* ordered CdSe0.2Te0.8 in R3m: PBEsol average electron effective mass 0.05 m₀
* Ga2AlPAs2 in Imm2: PET-OMat-S (machine-learned potential) (remark: without LO-TO splitting) highest optical phonon frequency at Γ 400 cm^-1
* ordered Ga0.5Al0.5As in P3m1: PBEsol G_VRH 40.02 GPa, isotropic Young's modulus in the Voigt–Reuss–Hill (VRH) scheme 101.0 GPa, elastic stiffness c11 130.0 GPa, elastic stiffness c12 47.57 GPa, elastic stiffness c13 32.90 GPa
* bismuth vanadium selenide BiVSe4 in Cm, 1 GPa: LDA theoretical energy gap 0.0 eV
* ordered Sn0.5Si0.5O2 in F-43m, using the TiSiO4 cell parameters: SevenNet-l3i5 (machine-learned potential) G_VRH 7.36 GPa, isotropic Young's modulus in the Voigt–Reuss–Hill (VRH) scheme 21.71 GPa, elastic stiffness c11 150.0 GPa, elastic stiffness c12 145.5 GPa, elastic stiffness c44 15.32 GPa
* platinum nickel silicide PtNi3Si4 in Pmc2_1, uniaxial strain ∥ [100]: +2%: LAK density of states within about 0.4 eV of the Fermi energy 0.248 states/eV per atom
* iron gallium oxide Fe3GaO6 in R3, under biaxial strain of +1% in the (0001) plane: MACE-MPA-0 (machine-learned potential) volume 11 Å³/atom
* 2H-cadmium(II) iodide: rVV10 volume 37 Å³/atom; vs experiment: CdI2 (P3m1): volume 35.47 Å³/atom (diffraction)
* tantalum tin telluride TaSnTe4, atomically thin sheet: PBEsol WF 5.0 eV
* ordered Si0.5Ge0.5 in Imm2: r²SCAN volume 21 Å³/atom
* fluorite-type SnO2 in Fm-3m, on the lattice of ZrO2: SevenNet-0 (machine-learned potential) G_VRH 57.99 GPa, isotropic Young's modulus in the Voigt–Reuss–Hill (VRH) scheme 158.1 GPa, elastic stiffness c11 434.0 GPa, elastic stiffness c12 71.26 GPa, elastic stiffness c44 20.19 GPa, ν_VRH 0.363; vs experiment: unstrained SnO2 (P42/mnm): shear modulus 101.7 GPa, Young's modulus 263 GPa (298 K), Poisson's ratio 0.291 (polycrystal, 293 K)
* tantalum niobium vanadium nitride Ta2Nb3VN6 in P3m1, P3m1 ordering, 0% unlike pairs: PW91 density of states within about 0.4 eV of the Fermi energy 0.143 states/eV per atom
* bismuth aluminum selenide BiAlSe3 in R3c: r²SCAN harmonic average of the effective mass of holes over crystal directions 0.470 m₀
* ordered Mg0.5Zn0.5O in R-3m, uniaxial strain ∥ [0001]: -2.25%: r²SCAN total energy per atom referenced to zero strain 4.578 meV atom⁻¹, uniaxial stress (tension positive) -6.715 GPa
* InAlSb2 in P-4m2, +2.4% uniaxial strain along [001]: PBE+D4 harmonic average of the effective mass of holes over crystal directions 0.074 m₀, total energy per atom referenced to zero strain 2.512 meV atom⁻¹, uniaxial stress (tension positive) 1.083 GPa
* intermetallic CaLu2ZrCu4 in R-3m, uniaxial strain ∥ [0001]: +0.75%: PBE average Poisson strain -0.182 %